crystal; space group; system; measured; functional; remark; result
ordered Hf0.375Zr0.625Si; Pm, #6; -; -; PBE; -; density of states within about 0.4 eV of the Fermi level 0.307 states/eV per atom
Cd2Bi2S4IBr; Cm; +3.6% biaxial strain in the (001) plane, other dimensions held; -; optB88-vdW; -; hole mass (harmonic mean over directions) 0.982 m_e
Cu5 Mg1 O6; Cm, #8; -; -; PBE; -; volume 11.8 Å³ per atom
rock-salt GaN; Fm-3m; -; GaN (zincblende, wurtzite): density 6.1 g/cm³ (300 K); PBE; -; "density 7.143 g/cm³; mean distance to the nearest neighbour 2.135 Å; lattice constant a 4.270 Å; shortest distance from Ga to another atom 2.135 Å"
clinopyroxene magnesium metagermanate; -; cell parameters taken from MgSiO3; -; PBE; -; mean electron effective mass 0.39 electron masses
Co1 Cu1 Se1 Te1; R3m, #160; -; -; PET-OMat-S (machine-learned potential); -; "elastic constant C44 18.90 GPa; Poisson's ratio (Hill average) 0.388; longitudinal speed of sound in a polycrystal 3.786 km/s; transverse speed of sound in a polycrystal 1.618 km/s; elastic Debye temperature 208.7 K"
Al2 O6 Sr1 Zr1; Imm2, #44; at a pressure of 1.5 GPa; -; PBE; -; mean electron effective mass 1.23 electron masses
ordered WS1.5Se0.5; P3m1, #156; -; -; r²SCAN; -; hole mass (harmonic mean over directions) 0.708 m_e
K1 La1 O6 Ti2; I-42m, #121; +3% biaxial strain in (001), no Poisson relaxation; -; PBEsol; -; "mean distance to the nearest neighbour 2.111 Å; shortest distance from La to its first shell of neighbours 2.535 Å; longest distance from La to its first shell of neighbours 3.055 Å"
niobium pentabromide (NbBr5); I4/m, #87; -; NbBr5 (phase not stated): band gap 2.0 eV; HSE06; -; calculated band gap 1.89 eV
Sc2GaAlO6; Cm; -; -; LAK; -; calculated smallest direct gap 5.070 eV
ordered Sn0.25Ge0.125Si0.625; Cmm2, #35; -; -; PET-OMat-S (machine-learned potential); -; volume 24.2 Å³ per atom
Ga1 H2 Se2 Y1; Pmm2, #25; -; -; PBEsol; -; volume 15.2 Å³ per atom
Ta3VO10; Pm; -; -; PET-OMat-S (machine-learned potential); without LO-TO splitting; highest zone-center phonon frequency 910 cm⁻¹
C4 Hf1 Si3; P3m1, #156; -; -; PBEsol; -; hole mass (harmonic mean over directions) 0.377 m_e
WMoS3Te; P3m1; -1.5% biaxial strain in the (0001) plane; -; PBE+D3(BJ); -; "lattice constant a 3.183 Å; lattice constant c 12.51 Å; density 7.615 g/cm³; mean distance to the nearest neighbour 2.453 Å; shortest distance from S to its first shell of neighbours 2.397 Å; longest distance from S to its first shell of neighbours 2.409 Å"
zinc-blende CdS; F-43m; -0.75% uniaxial strain along [111]; unstrained CdS (F-43m): volume 24.81 Å³/atom (diffraction); RPBE; -; volume 27.0 Å³ per atom
Bi2 Sn1 Te4; -; two-dimensional (2D) nanosheet; -; HSE06; -; calculated band gap 1.10 eV
In6 S2 Se3 Te4; Cm, #8; -; -; PBE+D3; -; volume 30.3 Å³ per atom
Hf1 Nb2 O9 Pb3; Cmmm, #65; (001) in-plane biaxial strain of -0.5%; -; WC; -; volume 13.5 Å³ per atom
vanadium ditelluride (VTe2); -; two-dimensional (2D) nanosheet; -; PBEsol; -; "density of states within about 0.4 eV of the Fermi level 0.728 states/eV per atom; spin polarisation near the Fermi level -1.74 %; largest spin moment on one atom 0.573 μB"
LaScO3; I4/mcm; at 7.5 GPa; LaScO3 (perovskite, Pnma) at ambient pressure: density 5.786 g/cm³ (from unit-cell volume); PBEsol; -; "lattice constant a 5.558 Å; lattice constant c 8.037 Å; density 6.204 g/cm³; mean distance to the nearest neighbour 2.111 Å; shortest distance from La to its first shell of neighbours 2.439 Å; longest distance from La to its first shell of neighbours 2.439 Å"
C3 Ge1 Pb4; P-4m2, #115; -; -; PET-OMat-S (machine-learned potential); -; "elastic constant C44 36.33 GPa; Poisson's ratio (Hill average) 0.295; longitudinal speed of sound in a polycrystal 3.455 km/s; transverse speed of sound in a polycrystal 1.862 km/s; elastic Debye temperature 219.4 K"
Mo1 Ta1; R-3m, #166; (0001) in-plane biaxial strain of +1.5%; -; EAM (force field); -; volume 16.9 Å³ per atom
LaYAl2O6; I-42m; -1.5% biaxial strain in the (001) plane; -; AM05; -; calculated band gap 3.40 eV
FePtPdNi; Cmmm; +0.75% biaxial strain in the (001) plane; -; EAM (force field); -; "energy relative to the unstrained cell 1.173 meV/atom; mean in-plane stress, positive in tension 1.956 GPa"
ordered Ge0.125Sn0.875; P-43m, #215; uniaxial strain ε = +1.6% along [110]; -; PET-OMat-S (machine-learned potential); -; volume 35.4 Å³ per atom
AgBi2S3Br; P21/m; +1.2% uniaxial strain along [100]; -; MS2; -; mean electron effective mass 0.29 electron masses
ScAsSe2Te; -; sheet, on the lattice of ScSbSe2Te; -; PBEsol; -; "mean distance to the nearest neighbour 2.731 Å; height between the outermost atoms 6.184 Å; mean distance from the As site to its 6 nearest neighbours 2.821 Å"
ordered W0.75Mo0.25; R-3m, #166; -; -; PBE; -; "density of states within about 0.2 eV of the Fermi level 0.492 states/eV per atom; mean Fermi velocity 7.631 10⁵ m/s"
potassium tetrachloropalladate(II) (K2PdCl4); P4/mmm, #123; -; a = 7.075, c = 4.112 Å (X-ray diffraction), density 2.67 g/cm³ (flotation); PBEsol; -; "lattice constant a 6.988 Å; lattice constant c 4.094 Å; density 2.712 g/cm³; mean distance to the nearest neighbour 2.555 Å"
C1 Li1 N1 O1; R3m, #160; -; -; LDA; -; mean electron effective mass 0.69 electron masses